Simulation summary

* Ru, (10-10) surface plane, 7.0 Å thick: DFT (r2SCAN) calculated VBM–CBM gap 0.00 eV [experiment: bulk Ru (hexagonal, P63/mmc): band gap 0 eV (a metal, no gap)]
* KCO2 (Pbam), (010) surface, 16.6 Å film: DFT (PBEsol) calculated VBM–CBM gap 0.00 eV
* NiCu, film with its surfaces parallel to the (101) planes, parent-cubic {111} orientation, with a thickness of about 8 Å: DFT (LDA) calculated VBM–CBM gap 0.00 eV
* AlN (No. 216), (1 1 0) surface plane, 9.3 Å thick: DFT (r2SCAN) calculated VBM–CBM gap 3.11 eV [experiment: bulk AlN (zinc blende, F-43m): band gap 5.34 eV (indirect)]
* PtZnAl4, film with its surfaces parallel to the (100) planes, about 9 Å thick, with indium in place of the outermost aluminum: DFT (PBE) calculated VBM–CBM gap 0.00 eV
* ZrAsBr (No. 156): HSE06@PBE calculated VBM–CBM gap 2.02 eV
* GaAl3O6 (No. 148), (11-20) surface plane, 7.3 Å thick: hybrid DFT (HSE06) calculated VBM–CBM gap 4.95 eV [experiment: GaAl3O6 (alloy, R-3c): band gap 7.88 eV (film, XPS energy-loss onset)]
* beta-SiC: HSE06@PBE calculated VBM–CBM gap 2.26 eV [experiment: band gap 2.4 eV (cubic 3C zincblende)]
* cristobalite-type BAsO4 (I-4), (100) surface, 4.5 Å film: HSE06@PBE calculated VBM–CBM gap 4.69 eV
* ZrS2 (No. 14), (0 0 1) surface plane, 9.3 Å thick: HSE06@PBE calculated VBM–CBM gap 2.06 eV [experiment: bulk ZrS2 (phase not stated): band gap 1.7 eV (bulk)]
* ZrTiO4 (I-4m2): hybrid DFT (HSE06) calculated VBM–CBM gap 3.77 eV [experiment: ZrTiO4 (alloy, Pbcn): band gap 3.65 eV (diffuse reflectance at room temperature)]
* InGaZnO4 (R3m), (11-20) surface, 4.9 Å film: DFT (PBE) calculated VBM–CBM gap 1.26 eV [experiment: bulk InGaZnO4 (R-3m): band gap 3.5 eV (single crystal)]
* HInO2 (No. 31), (1 0 0) surface plane, 5.0 Å thick: PBE0@PBE calculated VBM–CBM gap 3.81 eV [experiment: HInO2 (Pmn21): optical gap 3.7 eV (at an unstated temperature, by diffuse reflectance, on a powder)]
* α-GeTe (No. 160), (11-20) surface plane, 8.3 Å thick: DFT (PBE) calculated VBM–CBM gap 0.66 eV [experiment: bulk GeTe (R3m): optical gap 0.8 eV (crystalline, approximate absorption edge, probably Burstein-shifted above the true gap)]
* alpha-NaFeO2-type SrHfN2, (11-20) surface plane, 9.9 Å thick: DFT (LDA) calculated VBM–CBM gap 0.70 eV
* ilmenite-type LiNbO3: PBE0@PBE calculated VBM–CBM gap 6.64 eV [experiment: LiNbO3 (R3c): band gap 4.0 eV (approximate)]
* Ga2Al2Sb3As (No. 42): DFT (LDA) calculated VBM–CBM gap 0.23 eV
* Y2O3 (Pbcn): PBE0 calculated VBM–CBM gap 6.74 eV [experiment: Y2O3 (Ia-3): band gap 5.5 eV]
* Ca3Si5Ge (R3): DFT (PBE) calculated VBM–CBM gap 0.00 eV
* Li4H8O4I3Cl (Pm): HSE06@PBE calculated VBM–CBM gap 4.63 eV
* B3P2N (Cmcm), sheet, 1 layer: hybrid DFT (HSE06) calculated VBM–CBM gap 1.53 eV
* monoclinic Ga2Se3, (0 1 0) surface plane, 5.8 Å thick: HSE06@PBE calculated VBM–CBM gap 2.26 eV [experiment: bulk Ga2Se3 (β, Cc): band gap 1.98 eV (300 K, electrical)]
* MgZnSe2, film with its surfaces parallel to the (11-20) planes, about 8 Å thick, with oxygen in place of the outermost selenium: HSE06@PBE calculated VBM–CBM gap 3.23 eV
* SiSn (No. 156), (11-20) surface plane, slab thickness 8.5 Å, H-passivated: HSE06@PBE calculated VBM–CBM gap 1.77 eV
* FePt4Ni3 (No. 115): WC calculated VBM–CBM gap 0.00 eV
* ZrSiSe (P4/nmm), (100) surface, 9.0 Å film: hybrid DFT (HSE06) calculated VBM–CBM gap 0.00 eV
* 10H-PbI2 (P3m1), sheet, 2 layers: HSE06@PBE calculated VBM–CBM gap 3.11 eV [experiment: PbI2 (R-3m): band gap 2.8 eV (film, 2 layers, scanning tunnelling spectroscopy)]
* WC-type MoN (No. 187), (11-20) surface plane, 10.0 Å thick: DFT (PBE) calculated VBM–CBM gap 0.00 eV [experiment: bulk MoN (hexagonal, ordered, P63mc): band gap 0 eV (a metal, no gap)]
* Zr3RuW2Si3, film with its surfaces parallel to the (010) planes, film thickness ca. 12 Å, Miller–Bravais indices {10-10} in the hexagonal parent, C substitution at the outermost Si positions: hybrid DFT (HSE06) calculated VBM–CBM gap 0.00 eV
* FePtNi (No. 156), (11-20) surface plane, 4.0 Å thick: DFT (LDA) calculated VBM–CBM gap 0.00 eV
* ScGaN2 (No. 12): PBE0 calculated VBM–CBM gap 3.43 eV
* γ-CuBr (F-43m), (110) surface, 3.9 Å film: revPBE+U calculated VBM–CBM gap 2.15 eV [experiment: bulk CuBr (F-43m): band gap 3.07 eV]